Simulation summary

compound; space group; case; observed; method; computed min. direct gap [eV]
1T-HfSe2; P-3m1; +3.6% shear deformation between [1-100] and [11-20]; unstrained HfSe2 (1T, P-3m1): smallest direct gap = 2.02 eV (reflectivity); DFT-HSE06; 1.962